Simulation summary

compound  space group  system  method  remark  result  lab value
Al4TeSeS2  P3m1, No. 156  at 6 GPa  PBEsol+D3(BJ)+SOC  without LO-TO splitting  highest zone-center phonon frequency 503 cm-1  -
Ga3V3N8  P-6, No. 174  -0.8% uniaxial strain along [11-20]  PBEsol  -  volume 12.8 Å³/atom  -
Hf2CN  R-3m, No. 166  +0.5% biaxial strain in the (0001) plane  MACE-MPA-0 (machine-learned potential)  -  volume 12.2 Å³/atom  -
CuPt-ordered InGaSb2  R3m, No. 160  -1% uniaxial strain along [0001]  PET-OMAD-S (machine-learned potential)  -  volume 31.4 Å³/atom  -
MoReS4  -  sheet, -0.8% biaxial strain in its plane  PBE  -  mean distance to the nearest neighbour 2.394 Å; height between the outermost atoms 3.303 Å; shortest distance from Re to its first shell of neighbours 2.378 Å; longest distance from Re to its first shell of neighbours 2.412 Å  -
8H-SiC  P63mc, No. 186  -0.8% uniaxial strain along [1-100]  PBE  -  lattice constant a 3.078 Å; lattice constant c 20.25 Å; density 3.190 g/cm³; mean distance to the nearest neighbour 1.887 Å; shortest distance from C to its first shell of neighbours 1.886 Å; longest distance from C to its first shell of neighbours 1.902 Å  unstrained SiC (4H, P63mc): density = 3.208 g/cm³ (288 K); unstrained SiC (8H, P63mc): a = 3.078, c = 20.108 Å
Ti2AlCu  P4mm, No. 99  -  PET-OMat-S (machine-learned potential)  -  lowest optical phonon at the zone centre (negative if imaginary) 152.1 cm⁻¹  -
Nb3Mo3PtAl  Pmm2  -3% uniaxial strain along [100], other dimensions held  PBE  -  density of states within about 0.2 eV of the Fermi level 1.093 states/eV per atom  -
wurtzite ZnTe  -  -  r²SCAN  -  volume 28.3 Å³/atom  volume = 27.59 Å³/atom (diffraction)
SnGeSi2O8  Immm, No. 71  -  PBEsol  -  hole mass (harmonic mean over directions) 1.311 m_e  -
LiBSiS4  I-4, No. 82  -  PBE0@PBE  -  theoretical smallest direct gap 4.664 eV  -
PbSiO4  Cmmm, No. 65  -  PBEsol  -  volume 10.8 Å³/atom  -
rock-salt HfC  Fm-3m, No. 225  -3% biaxial strain in the (110) plane  MACE-MPA-0 (machine-learned potential)  without LO-TO splitting  highest zone-center phonon frequency 477 cm-1  -
WNi4  I4/m  -  PBEsol  -  theoretical band gap 0.00 eV  -
KS3Cl  R3m, No. 160  -  PBEsol  -  volume 27.9 Å³/atom  -
ZrNb2N3  Immm, No. 71  +1.2% biaxial strain in the (100) plane  PBE  -  volume 11.4 Å³/atom  -